Calculated properties

formula, space group, system, method, result, expt.
CsC8Te, P21/c, -, r²SCAN+rVV10, volume 19.6 Å³ per atom, -
Ba2YTcO6, Fm-3m, -, DFT (r2SCAN), formation energy from the elements -2.90 eV atom⁻¹, -
H2Si4C4O, R-3m, -, DFT (r2SCAN), formation energy from the elements -0.62 eV atom⁻¹, -
IrPt3Pb4, P2_1/m, -, DFT (r2SCAN), formation energy from the elements -0.19 eV atom⁻¹, -
NaCaSbO4, Pnma, -, DFT (r2SCAN), volume 12.6 Å³ per atom, -
Gd7Cu16MnO32, P2, -, r²SCAN+U, formation energy from the elements -1.77 eV atom⁻¹, -
LiSr4AgAs2Te2, Pmmn, (183) surface, r²SCAN+rVV10, γ_surf 0.77 J/m^2, -
Th2CAs, P6_3/mmc, (10-12) surface, r²SCAN+rVV10, work function φ 2.78 eV, -
Cs4Ti3Cl10, Cmce, element: Ti, r²SCAN+U+V, average linear-response Hubbard U (r2SCAN) 4.51 eV; average metal–ligand intersite Hubbard V from linear response (r2SCAN) 0.30 eV, -
Ta3In2C2, P-3m1, "(0001) surface, sites: 2", "RPA, on RPBE's structures", CO adsorption energy (RPA) -0.05 eV, -
MnTi2O6, Pnnm, -, r²SCAN+U, incompressibility 234 GPa, -
ScMg3, I-43m, -, DFT (r2SCAN), magnetic moment per atom 0.00 μB/atom, -
π-tin monosulfide, -, -, "the study of doping limits (r²SCAN+rVV10, against HSE06's band edges)", E_F − E_V at the p-type doping limit -0.05 eV; E_CBM − E_pin for n-type doping 0.48 eV, -
ilmenite-type sodium bismuthate, -, -, DFT (r2SCAN), incompressibility 68 GPa, -
ordered Sr0.8Ca0.2O, P6_3/mmc, -, DFT (r2SCAN), formation energy from the elements -2.98 eV atom⁻¹, -
Cu2ZnGeSe2S2, Pmn2_1, -, DD-RSH-CAM with spin-orbit coupling, theoretical excess of the smallest direct bandgap over the fundamental bandgap at the DD-RSH-CAM level 0.00 eV, -
alpha-nickel(II) sulfide, -, -, DFT (r2SCAN), formation energy from the elements -0.49 eV atom⁻¹, "formation enthalpy -92.8 kJ/mol (NiAs type, 298 K)"
CrTi23O48, Cm, -, r²SCAN+U, theoretical bandgap 1.06 eV, -
Rb2Sc12Ge3S12, C2/m, -, DFT (r2SCAN), magnetic moment per atom 0.00 μB/atom, -
SbSBr, Pnma, -, hybrid DFT (HSE06), theoretical direct band gap 2.57 eV; theoretical band gap with SOC 2.30 eV, "band gap 2.2 eV, band gap 2.22 eV"
RaNi4O8, R-3m, -, r²SCAN+U, magnetic moment per atom 0.00 μB/atom, -
Zn9O8(OH)F, Pnma, -, HSE06+D3, formation energy from the elements -1.57 eV atom⁻¹, -
Y3NbO7, C222_1, (011) surface, DFT (r2SCAN), γ_surf 0.87 J/m^2, -
tristrontium tungstate, Cc, -, hybrid DFT (HSE06), theoretical direct band gap 4.60 eV, -
CsY18Au38, P4/mmm, -, DFT (r2SCAN), magnetic moment per atom 0.00 μB/atom, -
(As4S6)(S8)3, R3, -, hybrid DFT (HSE06), theoretical direct band gap 3.44 eV, -
VMoAl3Si, C2, -, DFT (r2SCAN), D_calc 4.85 g/cc; energy relative to competing phases 139 meV/atom; energy of cohesion 4.57 eV atom⁻¹; density of states at the Fermi level 0.26 per eV per atom, -
Ti2Ta4C5, C2/m, -, DFT (r2SCAN), formation energy from the elements -0.87 eV atom⁻¹, -
LaNiInH2, Amm2, "(120) surface, spin-paired calculation", DFT (r2SCAN), γ_surf 0.95 J/m^2, -
TlAl7P8S32, P2, -, HSE06+D3, formation energy from the elements -0.61 eV atom⁻¹, -
Sr3ZrSi2O9, P-3m1, -, DFT (r2SCAN), formation energy from the elements -3.22 eV atom⁻¹, -
CaNiAs, Pnma, -, DFT (r2SCAN), D_calc 5.47 g/cc; energy relative to competing phases 63 meV/atom; energy of cohesion 4.05 eV atom⁻¹; density of states at the Fermi level 0.57 per eV per atom, -